DFT results

compound  symmetry  system  observed  functional  remark  result
Li2RuBr6  R-3  -  -  optPBE-vdW  -  average volume per atom 25.7 Å^3/atom
NbVBr₆  P3̄1m  -  -  LDA  -  N(E) within ~0.2 eV of EF 0.873 states/eV per atom; spin polarization near the Fermi level 13.14 %; maximum atom-resolved spin moment 1.747 Bohr magnetons
rutile VO2  P42/mnm  -  volume 9.77 Å³/atom (diffraction)  MACE-MPA-0 (machine-learned potential)  -  average volume per atom 10.3 Å^3/atom
S (sulfur)  P4₂/mnm  -  S (Fddd): volume 26.15 Å³/atom (293 K, diffraction)  LDA  -  average volume per atom 20.4 Å^3/atom
NaAg₂InCl₆  R3  -  -  optB88-vdW  -  reciprocal of the direction-averaged inverse hole effective mass 3.127 mₑ
NbMoC2  P-62m  -  -  r2SCAN+D3(BJ)-ATM  -  computed bandgap 0.00 eV
La₂NiSb  Pnma  uniaxially strained by +2% along [001]  -  PET-OMat-S (machine-learned potential)  -  strain energy 1.382 meV atom⁻¹; longitudinal stress in uniaxial tension (+) or compression (−) 0.783 GPa
HfNb₂CrC₄  C2/m  -  -  r2SCAN  -  net magnetic moment μ 0.29 μB per atom
LiHg₂InSe₂S₂  P4̄  +1% (001) biaxial strain  -  r2SCAN  -  computed bandgap 1.01 eV
HfFe2Al  P4/mmm  P4/mmm order with 67% unlike pairs  -  PBEsol  -  average volume per atom 13.2 Å^3/atom
TiMoReTe6  P3m1  -  -  LDA  doubtful  N(E) within ~0.2 eV of EF 0.475 states/eV per atom
K₂PbCl₄ (potassium tetrachloroplumbate(II))  C2/m  ε_biax = +1.6% in the (001) plane, all other strains zero  -  PET-OMAD-S (machine-learned potential)  -  strain energy 1.712 meV atom⁻¹; average in-plane normal stress (+ tensile, − compressive) 0.544 GPa